DFT results

With r²SCAN+D3(BJ), we obtain for NaLiV2S4 in P-3m1, trigonal (remark: without LO-TO splitting) a maximum zone-center phonon frequency (no LO-TO splitting) of 460 cm-1.
Calculations on BaIrGa2 in Cmcm, orthorhombic with BEEF-vdW yield a calculated bandgap energy of 0.00 eV.
Calculations on Ti2Cr2CN3 in Cmm2, orthorhombic (+1% uniaxial strain parallel to [001]) with r2SCAN yield an a-axis lattice constant of 4.212 Å, a b-axis length of 4.214 Å, a unit-cell edge length c of 8.462 Å, a density ρ of 5.611 g/cm³, an average nearest-neighbour interatomic distance of 2.062 Å and a shortest bond length from Cr to its first coordination sphere of 2.021 Å.
With PBEsol, we obtain for CaCoF5 in C2/m, monoclinic ((001)-plane biaxial strain: -3%) a cell volume per atom of 13.7 Å³/atom.
With r2SCAN, we obtain for ScP in P-6m2, hexagonal (+3% uniaxial strain parallel to [11-20]) a cell volume per atom of 19.9 Å³/atom. As measured, unstrained ScP (Fm-3m) has a volume of 18.74 Å³/atom (diffraction).
With EAM (force field), we obtain for Fe6Pt5Ni in Immm (+1% biaxial strain in the (100) plane) a cell volume per atom of 12.5 Å³/atom.
With r2SCAN, we obtain for TaPt3 in Pm-3m, cubic ((110)-plane biaxial strain: -1%) a density ρ of 20.38 g/cm³, an average nearest-neighbour interatomic distance of 2.783 Å, a shortest bond length from Ta to its first coordination sphere of 2.783 Å, a distance from tantalum to the furthest atom in its first coordination sphere of 2.851 Å and a strain perpendicular to the (110) plane of 1.450 %.
With MACE-MPA-0 (machine-learned potential), we obtain for Sc6FeAg2 in Amm2, orthorhombic (remark: doubtful; without LO-TO splitting) a maximum zone-center phonon frequency (no LO-TO splitting) of 210 cm-1.
With HSEsol, we obtain for SnPtO4 in Cmmm, orthorhombic ((100)-plane biaxial strain: -1.5%) a calculated Eg (direct) of 1.638 eV, an E_strained − E_unstrained of 10.77 meV/atom and an avg. in-plane stress (+ = tension) of -10.71 GPa.
With HSE06, we obtain for Ti2MoNi in Fm-3m, cubic a calculated bandgap energy of 0.00 eV.
Calculations on TaNb2W5 in Cmmm, orthorhombic with PET-MAD-S 1.6 (machine-learned potential) yield a cell volume per atom of 16.7 Å³/atom.
With r2SCAN, we obtain for Cs3RbIr2Cl2Br10 in Pmm2, orthorhombic a cell volume per atom of 33.2 Å³/atom.
Calculations on Mo2Co3Al in P63/mmc, hexagonal with EAM (force field) yield an incompressibility of 160 GPa.
With HSE06+D3, we obtain for C14H4S12 in P21, monoclinic (-2.4% uniaxial strain parallel to [100]) a calculated Eg (direct) of 2.175 eV.
With optB88-vdW, we obtain for MoCoGe in Pnma, orthorhombic (under 2 GPa pressure) an electronic DOS in a window of about ±0.4 eV centered on the Fermi energy of 0.899 states/eV per atom.
With PET-OMat-S (machine-learned potential), we obtain for Hf5Mn3 in P4/mmm (remark: without LO-TO splitting) a maximum zone-center phonon frequency (no LO-TO splitting) of 202 cm-1.
With PBEsol, we obtain for Mn8CoNi3Al4 in P-43m, cubic (+1.6% axial strain along [110] at fixed cross-section) (remark: doubtful) an electronic DOS in a window of about ±0.4 eV centered on the Fermi energy of 0.841 states/eV per atom, a near-EF spin polarization of -1.65 %, a largest on-site spin moment of 2.678 Bohr magnetons, an E_strained − E_unstrained of 2.485 meV/atom and a uniaxial stress (tension positive) of 4.600 GPa.
With HSEsol, we obtain for NbVO4 in Pmc21, orthorhombic (remark: doubtful) a calculated bandgap energy of 2.16 eV.
With HSE06, we obtain for Mn7NiN2 in P4/mmm (remark: doubtful) a largest on-site spin moment of 3.866 Bohr magnetons.
With r2SCAN, we obtain for Na3NpO4 in Fmmm, orthorhombic a largest on-site spin moment of 1.755 Bohr magnetons.
With HSE06, we obtain for RbCrSe2 in R-3m, rhombohedral a calculated bandgap energy of 1.77 eV.
With PBEsol, we obtain for Pt5Cu in P4/mmm, tetragonal an optical reflectivity at a wavelength of 589 nm of 76.74 %, a n at 589 nm of 1.970, an optical extinction coefficient at a wavelength of 589 nm of 5.006, a n at 193 nm of 1.490 and an optical extinction coefficient at a wavelength of 193 nm of 1.304.
With PBEsol, we obtain for SrRh2O6 in P-31m a magnetic moment per atom of 0.09 μB per atom.
With HSE06, we obtain for Nb4Au3 in P6/mmm an elastic modulus C33 of 320.1 GPa, an elastic modulus C44 of 76.71 GPa, a νH of 0.346, a polycrystalline longitudinal sound velocity of 4.644 km/s, a transverse sound velocity vt of the polycrystalline aggregate of 2.254 km/s and a Debye temperature from elastic constants of 289.1 K.
Calculations on B4P2AsSb in P3m1, trigonal with optPBE-vdW yield an elastic modulus C33 of 357.9 GPa, an elastic modulus C44 of 97.91 GPa, a νH of 0.143, an empirically estimated Vickers hardness of 18.09 GPa, a polycrystalline longitudinal sound velocity of 8.046 km/s and a transverse sound velocity vt of the polycrystalline aggregate of 5.193 km/s.
With PET-OMat-S (machine-learned potential), we obtain for Pd4In3Sn3 in P3m1, trigonal a cell volume per atom of 22.1 Å³/atom.
Calculations on Ta3NbW2Ag2 in Pmm2, orthorhombic (under 3 GPa pressure) with HSE06 yield a cell volume per atom of 17.1 Å³/atom.
With PET-OMat-S (machine-learned potential), we obtain for Pb3ZnSTe3 in R3m, rhombohedral an E_form of -0.33 eV/atom.
Calculations on C4H9N7 in P21/m, monoclinic with r²SCAN+D3(BJ) (remark: doubtful) yield an electron effective mass m* of 2.99 m_e.
Calculations on RbFeO6I in P312, trigonal (under 20 GPa pressure) with SCAN yield a largest on-site spin moment of 1.636 Bohr magnetons.
With rev-vdW-DF2, we obtain for LiSbO2 in P4/nmm, tetragonal a cell volume per atom of 13.1 Å³/atom.
With MACE-MPA-0 (machine-learned potential), we obtain for YLuAl2O6 in P-3m1, trigonal an elastic modulus C44 of 138.6 GPa, a νH of 0.288, a polycrystalline longitudinal sound velocity of 6.973 km/s, a transverse sound velocity vt of the polycrystalline aggregate of 3.803 km/s and a Debye temperature from elastic constants of 555.9 K.